[optB86b-vdW] matlockite-type LaOCl: lattice constant a = 4.095 Å, c-axis length = 6.896 Å [observed: a = 4.119, c = 6.883 Å (PbFCl type)]
[PBE0] hexagonal VSi2: lattice constant a = 4.513 Å, c-axis length = 6.294 Å [observed: a = 4.571, c = 6.372 Å]
[r2SCANh] α-La2S3: lattice constant a = 7.624 Å, unit-cell parameter b = 4.158 Å, c-axis length = 15.918 Å [observed: a = 7.66, b = 4.22, c = 15.95 Å (diffraction, on the paper's own axes)]
[PBE0] indium fluoride (InF3) (space group R-3c): lattice constant a = 5.631 Å, c-axis length = 14.373 Å [observed: a = 5.419, c = 14.43 Å (VF3 type)]
[vdW-DF-cx] pyrite-type RuS2 (space group Pa-3): lattice constant a = 5.605 Å [observed: a = 5.59 Å (laurite, natural crystal, X-ray diffraction)]
[BLYP] AgPd(IO3)3 (space group P-1) (remark: it relaxed far from the starting structure): lattice constant a = 7.789 Å, unit-cell parameter b = 9.141 Å, c-axis length = 8.539 Å, unit cell angle ∠(b, c) = 65.21 degrees, angle β between lattice vectors a and c = 81.16 degrees, γ = 88.10 degrees
[r2SCAN] Mg-Pb compound Mg2Pb (space group Fm-3m): lattice constant a = 6.813 Å [observed: a = 6.836 Å (300 K)]
[rVV10] lutetium silicide (Lu5Si3) (space group P63/mcm): lattice constant a = 8.230 Å, c-axis length = 6.154 Å [observed: a = 8.21 Å]
[LDA] copper antimonide (Cu2Sb) (space group P4/nmm): lattice constant a = 3.923 Å, c-axis length = 5.953 Å [observed: a = 4 Å (tP6)]
[r2SCAN] Sr2(VO)3(SeO3)5 (space group Pnma): lattice constant a = 16.821 Å, unit-cell parameter b = 10.674 Å, c-axis length = 9.070 Å [observed: a = 16.921, b = 10.644, c = 9.059 Å (293 K, diffraction, on the paper's own axes)]
[vdW-DF3-opt2] stibnite (Sb2S3): lattice constant a = 11.319 Å, unit-cell parameter b = 3.868 Å, c-axis length = 11.061 Å [observed: a = 11.311, b = 3.836, c = 11.227 Å (300 K, powder XRD, on the paper's own axes)]
[vdW-DF-cx] AlB2-type ZrB2: lattice constant a = 3.165 Å, c-axis length = 3.524 Å [observed: a = 3.169, c = 3.532 Å (C32)]
[rev-vdW-DF2] HoIr (space group Pm-3m): lattice constant a = 3.385 Å [observed: a = 3.383 Å (CsCl type)]
[r2SCAN] Ho-Au compound HoAu2 (space group I4/mmm): lattice constant a = 3.701 Å, c-axis length = 8.955 Å [observed: a = 3.676, c = 8.934 Å (CaC2 type)]
[PBE+D3] manganese boride (MnB4) (space group P21/c): lattice constant a = 5.386 Å, unit-cell parameter b = 5.326 Å, c-axis length = 5.420 Å, angle β between lattice vectors a and c = 114.76 degrees [observed: a = 5.476, b = 5.367, c = 5.502 Å (monoclinic, Peierls-distorted, single crystal, 300 K, P21/c setting, single-crystal X-ray diffraction, on the paper's own axes)]
[HSE06] β-ThSi2: lattice constant a = 4.105 Å, c-axis length = 4.158 Å [observed: a = 4.136, c = 4.126 Å (AlB2 type, low-temperature form)]